DFT results

We ran r²SCAN+rVV10 on Ba2Bi3 (110) (space group Immm) and found that its γ_surf is 0.49 J/m^2.
When La5Pt2Al3 (space group Cmcm) is calculated with r²SCAN, the average volume per atom is 27.2 Å3/atom.
We ran r²SCAN on Sc3TiO6 (space group R-3) (remark: the magnetic order is undecided) and found that its net magnetic moment μ is 0.10 μB per atom.
When Al2VO5 (100) (space group Cmcm) is calculated with r²SCAN, the γ_surf is 1.24 J/m^2.
When LaIrGeSi2 (space group I4mm) is calculated with r²SCAN, the compression modulus is 123 GPa.
We ran r²SCAN on MnGa2 (110) (space group P4/mmm) and found that its γ_surf is 1.25 J/m^2.
We ran r²SCAN+U+rVV10 on MoBr3 (space group P63/mcm) and found that its calculated smallest direct gap is 3.32 eV and its calculated band gap including spin-orbit coupling is 3.05 eV.
We ran r²SCAN on Cs2SiAs2 (space group Ibam) and found that its lattice thermal conductivity along the a axis at 300 K from the Boltzmann transport equation with r2SCAN is 0.55 W m⁻¹ K⁻¹, its lattice thermal conductivity along the b axis at 300 K (BTE, r2SCAN) is 0.40 W m⁻¹ K⁻¹, its c-axis lattice thermal conductivity at 300 K from the Boltzmann transport equation with r2SCAN is 2.18 W m⁻¹ K⁻¹, its mean free path above which phonons carry half of the heat at 300 K (Boltzmann transport, r²SCAN) is 10.2 nm, its average LTC at 300 K excluding isotope scattering, from r2SCAN Boltzmann transport calculations is 1.05 W m⁻¹ K⁻¹ and its relative weight of four-phonon processes in the scattering of heat-conducting phonons at 300 K (r2SCAN Boltzmann transport) is 9.1 %.
We ran r²SCAN on ErPtGe (space group Pnma) and found that its clean-limit coherence length (r2SCAN) is 620 nm, its clean-limit London penetration depth (r2SCAN) is 58 nm, its λ⟨ω²⟩ (r2SCAN) is 83 meV² and its ω_log (r2SCAN) is 11.0 meV.
We ran HSE06 on zircon ScVO4 and found that its average volume per atom is 11.7 Å3/atom. When it is measured, the volume is 11.72 Å³/atom (diffraction).
We ran r²SCAN on CaTaN2 (space group R-3m) and found that its G-modulus is 158 GPa and its Young's modulus is 381 GPa.
We ran r²SCAN+rVV10 on Ag2PbF8 (space group C2/m) and found that its net magnetic moment μ is 0.00 μB per atom.
When La3Pd4Ge4 (103) (space group Immm) is calculated with r²SCAN, the γ_surf is 1.19 J/m^2.
When Fe6Ga2B (space group P-62m) is calculated with r²SCAN, the density is 7.73 g cm⁻³, the energy relative to competing phases is 21 meV/atom, the cohesive energy of the solid is 4.57 eV atom⁻¹ and the DOS(EF) is 0.64 per eV per atom.
When Sr5Bi2O2 (211) (space group P4/mmm) is calculated with r²SCAN, the γ_surf is 0.68 J/m^2.
We ran r²SCAN on Cu2SiS3 (space group Cmc21) and found that its calculated smallest direct gap is 1.75 eV. When Cu2SiS3 (Cc) is measured, the band gap is 2.56 eV (powder).
We ran r²SCAN on Al5Sb3Te3 (space group Pmm2) and found that its density is 4.29 g cm⁻³, its energy relative to competing phases is 11 meV/atom and its cohesive energy of the solid is 3.34 eV atom⁻¹.
We ran r²SCAN on Ti4SiC2 (space group Cmcm) and found that its formation energy from the elements is -0.88 eV atom⁻¹.
When Ga3AlO6 (space group R-3) is calculated with r²SCANh, the calculated E_gap is 5.24 eV. As measured, Al0.5Ga1.5O3 (alloy, monoclinic beta, C2/m) has a band gap of 5.15 eV (film, XPS energy loss onset).
We ran r²SCAN on HfAsSe (011) (space group Immm) and found that its γ_surf is 0.50 J/m^2.
We ran r²SCAN on Ti3Mn2In (001) (space group P4/mmm) (spin-paired calculation) and found that its γ_surf is 1.43 J/m^2.
When Pd7Ag (space group Fm-3m) is calculated with r²SCAN, the G-modulus is 53 GPa and the Young's modulus is 145 GPa.
We ran r²SCAN+DMFT at 600 K with a fixed double counting, paramagnetic, from the conductivity under 0.5 eV on Fe2Pt (space group I41/amd) and found that its ħω_p (DMFT, σ(ω) integrated from 0 to 0.5 eV) is 5.27 eV.
When SnWO4 (space group Pna21) is calculated with r²SCAN, the G-modulus is 42 GPa and the Young's modulus is 106 GPa.